First-principles data

crystal & space group & system & lab value & functional & result \\
\hline
Ti2GaSb3 & P-4m2, tetragonal & on the lattice of Zr2GaSb3 & - & DFT (PBEsol) & lowest zone-center optical phonon frequency (negative if imaginary) 60.48 1/cm \\
Zr5TaC2N4 & P-6m2, hexagonal & - & - & DFT (PBEsol) & B_0 263 GPa \\
LuNbS4 & C2/c & - & - & DFT (PBEsol) & lowest zone-center optical phonon frequency (negative if imaginary) 69.01 1/cm \\
ordered GaP0.25As0.75 & Pm, monoclinic & - & GaP0.25As0.75 (alloy, F-43m): band gap = 1.72 eV (film, photoluminescence) & HSE06 hybrid DFT & calculated band gap E_g 1.58 eV \\